[AM05] perovskite LaScO3, +4.5% [100] uniaxial strain, lateral dimensions fixed: calculated minimum direct energy gap = 3.858 eV; vs experiment: unstrained LaScO3 (Pnma): band gap 6.0 eV (onset of optical conductivity)
[PBEsol] BN (P-6m2): calculated minimum direct energy gap = 4.353 eV; vs experiment: BN (hexagonal (layered), P63/mmc): smallest direct gap 6.42 eV (film, 300 K, photocurrent excitation spectroscopy)
[HSE06@PBE] In3Se2S, 2D form, biaxial in-plane strain ε = +1.5%: calculated minimum direct energy gap = 2.093 eV
[LDA] SnBr2 (Pnma), -3.6% isotropic strain within the (001) plane: calculated minimum direct energy gap = 2.195 eV; vs experiment: unstrained SnBr2 (Pnma): band gap 3.4 eV (powder, 300 K, diffuse reflectance)
[r2SCAN] ordered Sb0.5As2.5Ga2 (I-4): calculated minimum direct energy gap = 0.683 eV
[HSE06@PBE] SnC (P63mc): calculated minimum direct energy gap = 1.581 eV
[HSE06@PBE] ordered In0.5Al0.125Ga0.375P0.75As0.25 (Pm), -2.4% isotropic strain within the (001) plane: calculated minimum direct energy gap = 0.853 eV
[GW (G0W0@PBE)] RbKCl2 (P4/mmm), +1.5% uniaxial strain along [100]: calculated minimum direct energy gap = 7.639 eV
[PBEsol] ordered Ga0.75Al0.25N (P-43m), -2% isotropic strain within the (001) plane: calculated minimum direct energy gap = 2.381 eV; vs experiment: Ga0.75Al0.25N (alloy, P63mc): band gap 3.95 eV (film, 106 nm, 300 K, spectroscopic ellipsometry)
[HSE06] AlSc4InN6 (C2/m): calculated minimum direct energy gap = 2.832 eV
[GW (G0W0@PBEsol)] 4H-SiC (P63mc), at 4 GPa: calculated minimum direct energy gap = 4.302 eV; vs experiment: SiC (3C, F-43m) at ambient pressure: smallest direct gap 5.8 eV (X5v-X1c critical point transition, assigned with band calculation, reflectivity)
[GW (G0W0@PBE)] zinc-blende InP (F-43m): calculated minimum direct energy gap = 0.902 eV; vs experiment: band gap 1.35 eV (sphalerite, at Γ)
[LDA] SnGe3Se4 (Pm): calculated minimum direct energy gap = 0.731 eV
[PBE0@PBE] MgO (P42/mnm), +1% uniaxial deformation along [001]: calculated minimum direct energy gap = 5.789 eV; vs experiment: unstrained MgO (Fm-3m): band gap 8.0 eV (probably optical gap)
[PBE] InGaO3 (P63/mmc), +0.8% isotropic strain within the (0001) plane: calculated minimum direct energy gap = 1.460 eV; vs experiment: unstrained InGaO3 (β-Ga2O3 type, C2/m): band gap 3.3 eV (approximate)
[HSE06] YSc2N3 (Cmcm) (remark: doubtful: the step to a band edge, which was taken from another method's bands, may not hold here): calculated minimum direct energy gap = 1.068 eV